First-principles data

PET-OMat-S (machine-learned potential) gives tetragonal ScCuSe2 (P4/mmm, #123) an elastic constant C44 of 15.84 GPa, a ν_VRH of 0.336, a longitudinal sound velocity v_l (polycrystalline) of 4.513 km s⁻¹, a polycrystalline transverse sound velocity of 2.243 km s⁻¹ and a Debye temperature (elastic) of 277.9 K.
GGA-PBEsol gives tetragonal ordered Mg0.5Hg0.5SnAs2 (I-4, #82) a shear modulus (VRH average) of 21.97 GPa, a Young's modulus E in the Hill approximation of 57.89 GPa, a max. Γ phonon freq. (computed cell) of 283.8 cm^-1, a mixing energy relative to HgSnAs2 and MgSnAs2 in the I-42d structure of 2.383 meV per atom, a ν_VRH of 0.317 and a longitudinal sound velocity v_l (polycrystalline) of 3.799 km s⁻¹.
HSE06+D3(BJ) predicts that HfSnPtSe6 (Cm) has a computed min. direct gap of 1.384 eV.
r2SCAN+D3(BJ)-ATM predicts that hexagonal Sc2N (P63mc, #186) (+2.4% biaxial strain in the (11-20) plane) has a mean density of states in a window of roughly ±0.2 eV centred on E_F of 0.739 states/eV per atom, an energy relative to the unstrained structure of 12.96 meV per atom and an average in-plane stress (σ_xx + σ_yy)/2 (tensile > 0) of 5.294 GPa.
r²SCAN predicts that GdRu2 (Fd-3m) (remark: not the ground state; doubtful) has a lowest zone-centre optic mode frequency (negative when imaginary) of -49.97 cm^-1.
GGA-PBEsol predicts that orthorhombic ordered Zn0.5Cd0.5Te (Pmn21, #31) (remark: doubtful) has an average high-frequency dielectric constant of 9.205 and an orientationally averaged refractive index in the long-wavelength limit of 3.034.
M05-2X gives tetragonal BiAl2CuSe2 (I-4m2, #119) a computed min. direct gap of 2.843 eV.
HSE06+D3(BJ) gives rhombohedral ThOHF (R-3m, #166) (remark: doubtful) a m_e* of 2.93 m_e.
PBEsol0+SOC predicts that monoclinic ordered Ge0.5Si0.5O2 (P21/c, #14) has a computed min. direct gap of 5.913 eV.
PET-MAD-S 1.6 (machine-learned potential) gives orthorhombic GaAl2LaN4 (Pmm2, #25) a lowest zone-centre optic mode frequency (negative when imaginary) of 107.2 cm^-1.
GGA-PBEsol gives hexagonal PtLaP (P-6m2, #187) an elastic constant C13 of 78.41 GPa, an elastic constant C33 of 152.1 GPa, an elastic constant C44 of 50.83 GPa, a ν_VRH of 0.330, a longitudinal sound velocity v_l (polycrystalline) of 4.396 km s⁻¹ and a polycrystalline transverse sound velocity of 2.214 km s⁻¹.
optB88-vdW predicts that half-Heusler SnIrNb has a lowest zone-centre optic mode frequency (negative when imaginary) of 182.5 cm^-1.
Measurements on unstrained Ta2MgO6 (P42/mnm) find a refractive index of 2.07 (in the basal plane, direct focusing in a polarizing microscope). GGA-PBEsol gives trirutile Ta2MgO6 (+3% biaxial strain in the (001) plane) an average high-frequency dielectric constant of 5.091, an orientationally averaged refractive index in the long-wavelength limit of 2.256, a double refraction (n_e − n_o) of 0.081 and a lowest zone-centre optic mode frequency (negative when imaginary) of 16.14 cm^-1.
GGA-PBEsol predicts that tetragonal MgCaS2 (P4/mmm, #123) (+1.2% biaxial strain in the (001) plane) has an energy relative to the unstrained structure of 2.765 meV per atom and an average in-plane stress (σ_xx + σ_yy)/2 (tensile > 0) of 1.793 GPa.
GGA-PBEsol predicts that GaAlBAs3 (P3m1) (-1.5% biaxial strain in the (0001) plane) has an atomic volume of 19.2 Å3/atom.
PBEsol+U gives trigonal MoCaAsO6 (P312, #149) a magnetic moment of 0.11 μ_B/atom.
r²SCAN gives tetragonal CdCuAgGeS4 (I-4, #82) a directionally averaged hole effective mass (harmonic mean) of 0.372 m_e.
GGA-PBEsol predicts that rhombohedral YNaPoTe (R-3m, #166) has an enthalpy of formation of -1.19 eV/atom.
WC predicts that dhcp Pd (P63/mmc) (remark: doubtful) has a mean density of states in a window of roughly ±0.2 eV centred on E_F of 2.175 states/eV per atom.
GGA-PBEsol predicts that trigonal ordered AlP0.875As0.125 (P3m1, #156) has a lowest zone-centre optic mode frequency (negative when imaginary) of 43.55 cm^-1, an average high-frequency dielectric constant of 8.523, a lattice thermal conductivity at room temperature, averaged over x, y and z of 41.06 W/(m·K), a lattice thermal conductivity κ_⊥ (normal to c) at room temperature of 49.30 W/(m·K), a lattice contribution to the c-axis thermal conductivity at room temperature of 24.58 W/(m·K) and a Tr(κ_L)/3 at room temperature with zero isotopic mass variance of 41.06 W/(m·K).
When Ta2O5 (phase not stated) at ambient pressure is measured, the electronic permittivity is 4.84 (from refractive index squared) and the refractive index is 2.27 (at 488 nm). r²SCAN gives B-Ta2O5 (at 9 GPa) a lowest zone-centre optic mode frequency (negative when imaginary) of 88.50 cm^-1, an average high-frequency dielectric constant of 5.248 and an orientationally averaged refractive index in the long-wavelength limit of 2.291.
PBEsol+D3 gives monoclinic SnCaKRbO4 (P2/m, #10) (-3% biaxial strain in the (001) plane) an energy relative to the unstrained structure of 18.31 meV per atom and an average in-plane stress (σ_xx + σ_yy)/2 (tensile > 0) of -6.847 GPa.
MACE-MPA-0 (machine-learned potential) gives tetragonal InPt6Ge (I-42m, #121) an enthalpy of formation of -0.33 eV/atom.
HSE06+D3(BJ) gives trigonal SnTaS2Se2 (P3m1, #156) a mean density of states in a window of roughly ±0.2 eV centred on E_F of 0.391 states/eV per atom.
GGA-PBEsol predicts that tetragonal GaK2H5 (P4/mmm, #123) has a directionally averaged hole effective mass (harmonic mean) of 0.661 m_e, a shear modulus (VRH average) of 15.28 GPa, a Young's modulus E in the Hill approximation of 37.03 GPa, an elastic constant C11 of 42.89 GPa and an elastic constant C12 of 1.29 GPa.
SevenNet-l3i5 (machine-learned potential) gives cubic SnHf3 (Pm-3m, #221) (on the lattice of Ti3Sn) (remark: without LO-TO splitting) a highest Γ-point phonon frequency of 193 cm^-1.
rVV10 gives monoclinic CaICl (C2/m, #12) (remark: doubtful) a directionally averaged hole effective mass (harmonic mean) of 1.017 m_e.
SCAN predicts that tetragonal Cu4BP (P4/mmm, #123) has a mean density of states in a window of roughly ±0.2 eV centred on E_F of 0.389 states/eV per atom.
PET-OMAD-S (machine-learned potential) gives tetragonal Zn2MgSSe2 (I-4m2, #119) (+1% biaxial strain in the (100) plane) a lattice thermal conductivity at room temperature, averaged over x, y and z of 11.67 W/(m·K), a lattice thermal conductivity κ_⊥ (normal to c) at room temperature of 13.43 W/(m·K) and a Tr(κ_L)/3 at room temperature with zero isotopic mass variance of 12.16 W/(m·K).
r2SCAN+D3(BJ) gives monoclinic TeBr3 (Cm, #8) a lowest zone-centre optic mode frequency (negative when imaginary) of 30.86 cm^-1.
PET-OMAD-S+D3(BJ) (machine-learned potential) gives monoclinic ordered Cd0.25Hg0.5Zn0.25Te (Pm, #6) an enthalpy of formation of -0.16 eV/atom.
rVV10 predicts that CoPtSe4 (P2/m) has a mean density of states in a window of roughly ±0.2 eV centred on E_F of 0.381 states/eV per atom, a shear modulus (VRH average) of 30.44 GPa, a Young's modulus E in the Hill approximation of 78.56 GPa and a ν_VRH of 0.290.